r²SCAN+U predicts that monoclinic Br4ILiU in C2/m, monoclinic has a maximum local spin magnetic moment μ_spin within a sphere of 1.95 μB.
r²SCAN+U gives monoclinic Cl9CuMn2Rb3 in C2/m, monoclinic a maximum local spin magnetic moment μ_spin within a sphere of 4.36 μB.
r2SCAN gives Cr5Rh6Al in Immm a maximum local spin magnetic moment μ_spin within a sphere of 2.91 μB.
r²SCAN+U gives cubic O3TlU in Pm-3m, cubic a maximum local spin magnetic moment μ_spin within a sphere of 0.94 μB.
r2SCAN gives trigonal F6Na2Tc in P-3m1, trigonal a maximum local spin magnetic moment μ_spin within a sphere of 1.71 μB.
r²SCAN+U predicts that BaCu2Si2O7 in Pnma has a maximum local spin magnetic moment μ_spin within a sphere of 0.70 μB and an altermagnetic stabilisation energy, min E_other − min EAM of -0.3 meV per magnetic atom. In experiments on it, the ordered moment is 0.15 μB (orthorhombic, single crystal, for Cu, 1.5 K, neutron diffraction).
r2SCAN predicts that orthorhombic AuO4PtRb2 in Amm2, orthorhombic has a maximum local spin magnetic moment μ_spin within a sphere of 0.34 μB.
r2SCAN gives orthorhombic Ba2Co3N2 in Cmce, orthorhombic a maximum local spin magnetic moment μ_spin within a sphere of 1.70 μB and an altermagnetic stabilisation energy, min E_other − min EAM of -1.8 meV per magnetic atom.